formula	space group	system	functional	remark	mean atomic volume [Å³ per atom]	measured
Pb4SSe3	P4/mmm	-	DFT-r2SCAN	-	28.8	-
stannite-type Cu2ZnGeTe4	-	uniaxial [100] strain of +1.5%	HISS	-	27.2	-
Mg2LaHgP3	P63/mmc	-1.2% uniaxial strain along [11-20]	DFT (LDA)	-	23.2	-
Ni2CuGa	I4/mmm, No. 139	-	PET-OMat-S (machine-learned potential)	-	11.7	-
NbPdSi	P63/mmc, No. 194	-	SevenNet-0 (machine-learned potential)	-	15.3	-
SnSi2Ge3	P3m1, No. 156	-	LAK	-	24.8	-
rutile WO2	P42/mnm, No. 136	-	HISS	-	10.8	WO2 (P21/c): volume 11.09 Å³/atom (diffraction)
LaRuSi3	I4mm, No. 107	-	LAK	-	18.3	-
YIrInGa4	P4/mmm, No. 123	-	DFT-r2SCAN	-	19.0	-
zinc-blende GaN	-	under biaxial strain of -1% in the (110) plane	GFN1-xTB (tight binding)	-	12.7	unstrained GaN (P63mc): volume 11.52 Å³/atom (diffraction)
Au2In2BiSb	P-4m2, No. 115	under biaxial strain of +2% in the (001) plane	DFT-r2SCAN	-	26.2	-
TiNiIn5	P4/mmm, No. 123	-	DFT-r2SCAN	-	20.3	-
Co2Al2Si	P-3m1, No. 164	-	DFT-PBEsol	-	12.6	-
Ta10ZrV	C2/m, No. 12	-	HISS	-	18.1	-
NaCd2InSe2S2	Fmm2, No. 42	-	DFT (LDA)	-	26.3	-
ordered InP0.8Sb0.2	I-4, No. 82	-	DFT-PBEsol	-	27.0	-
Ac2O3	P-3m1	at 8 GPa	r2SCAN+rVV10	-	16.9	Ac2O3 (P-3m1) at ambient pressure: volume 18.16 Å³/atom (diffraction)
Hg4Cu	I4/mmm, No. 139	-	r2SCAN+SOC	-	21.2	-
SiC2N4	Pn-3m, No. 224	at 4 gigapascals	r2SCAN+D4	-	20.2	-
Au3Pd	Pmm2, No. 25	-	EAM (force field)	-	16.5	-
Mg2AuRh	P4/mmm, No. 123	-	DFT-r2SCAN	-	15.8	-
Ti2VNi	P4/mmm, No. 123	-	PET-OMat-S (machine-learned potential)	-	14.3	-
ScAlWO6	P-31c, No. 163	-	r2SCAN+D3(BJ)	-	10.6	-
ordered Sc0.5In0.5N	Pmma, No. 51	-	rev-vdW-DF2	-	14.2	-
TaV2W3	Amm2, No. 38	-	DFT-r2SCAN	-	15.4	-
CoSn2	Fm-3m, No. 225	under biaxial strain of -0.5% in the (001) plane	r2SCAN+rVV10+SOC	-	18.9	unstrained CoSn2 (I4/mcm): volume 18.42 Å³/atom (diffraction)
HfSnSSe3	P3m1, No. 156	at 1.5 gigapascals	optB88-vdW	-	24.4	-
InAlO3	R3c	-	DFT-r2SCAN	-	10.2	-
GaAl3AsSb3	R3m	-3% uniaxial strain along [1-100]	DFT-r2SCAN	-	27.2	-
Pd4Mg3In5	P-43m	-	OFR2	-	20.8	-
τ-MnAl	P4/mmm	-0.5% uniaxial strain along [100]	DFT-HSE06	doubtful	15.2	-
Al2GaB2P5	Cm, No. 8	-	DFT-PBEsol	-	16.4	-